1. Ga2Cu4TiSc (space group P4/mmm, #123): GGA-PBEsol volume 14 Å³/atom
2. AgCuY2Se4 (space group C2/m, #12), C2/m chemical order, 0% hetero-pairs: HSE volume 25 Å³/atom
3. GaIn3Zn2Mg12 (space group P-6, #174), biaxially strained by +1% in the (10-10) plane: HSE volume 22 Å³/atom
4. WPO4F (space group C2/c), +2% biaxial strain in the (001) plane: PET-OMat-S (machine-learned potential) volume 15 Å³/atom
5. WCu2Al8 (space group C2/m): PET-MAD-S 1.6 (machine-learned potential) volume 15 Å³/atom
6. CuAuK2Te2 (space group C2/m, #12): r²SCAN volume 36 Å³/atom
7. Hg2Mg5S4Se3 (space group R3m), +1.5% biaxial strain in the (11-20) plane: PET-MAD-S 1.6+D3(BJ) (machine-learned potential) volume 25 Å³/atom
8. quartz (silica) (space group P3121, #152): rigid-ion Morse (force field) volume 13 Å³/atom; vs experiment: volume = 12.55 Å³/atom (diffraction)
9. MnRhNiAl (space group Pmmm): HISS (remark: doubtful: it relaxed to a cell whose proportions differ from the given one's by over 8%) volume 13 Å³/atom
10. orthorhombic molybdenum hexafluoride: PET-OMat-S+D3(BJ) (machine-learned potential) volume 15 Å³/atom; vs experiment: volume = 14.84 Å³/atom (diffraction)
11. CuLi2SbS4 (space group Pc, #7), biaxially strained by -1% in the (001) plane: r²SCAN volume 21 Å³/atom
12. stannite copper cadmium tin selenide: SOGGA volume 24 Å³/atom; vs experiment: volume = 24.26 Å³/atom (diffraction)
13. beta-krypton difluoride (space group P42/mnm, #136), P = 3 GPa: HSE06+D3 volume 18 Å³/atom
14. Pb6SiGeO2 (space group P4/mmm, #123): GGA-PBEsol volume 24 Å³/atom
15. VTi3C2P2 (space group P-3m1, #164), under uniaxial strain of +1.2% in the [0001] direction: r²SCAN volume 12 Å³/atom
16. CuNb7 (space group I4/mmm, #139): GFN1-xTB (tight binding) volume 18 Å³/atom